DFT results

Crystal, Space group, System, Functional, Result, lab value
vacancy-ordered double perovskite Cs2SnCl6, -, +2.4% uniaxial strain parallel to [001], r2SCAN+D3(BJ), electron effective mass 0.58 m_0, -
γ-Ge3N4, Fd-3m, -, DFT-HSE06, computed smallest valence-to-conduction band gap at the same k-point 3.209 eV, -
orthorhombic MnFe2Co, Cmmm, -, DFT-PBEsol, net magnetic moment μ 1.82 μ_B/atom, -
Co, Im-3m, -, DFT (LDA), volume per atom 10.3 A^3/atom, "Co (Fm-3m): volume 11.13 Å³/atom (291 K, diffraction)"
rhombohedral PtCu2Ga2, R3m, -, DFT-PBE, volume per atom 14.6 A^3/atom, -
WMoO6, -, "sheet, +0.8% biaxial strain in its plane", DFT-PBE, E_strain 1.007 meV per atom; average in-plane stress (tensile positive) 1.427 N/m, -
EuCuIn4, Cmcm, -, PBE+U, volume per atom 24.7 A^3/atom, volume 23.38 Å³/atom (diffraction)
cubic TaRu2, Fd-3m, -, DFT-r2SCAN, electronic density of states near the Fermi level (within about 0.2 eV) 1.179 states/eV per atom, -
rhombohedral Cd5S3Se2, R3m, "biaxial ε∥ = +1%, (0001) plane", DFT-r2SCAN, volume per atom 27.0 A^3/atom, -
rhombohedral KNbS3, R3m, -, DFT-PBEsol, bulk modulus B 56 GPa, -
Rb4CuBiBr3, P-6m2, -, RPBE, volume per atom 51.4 A^3/atom, -
monoclinic GeSi3O8, C2, "biaxial ε∥ = +2%, (001) plane", mBJ, electron effective mass 0.87 m_0, -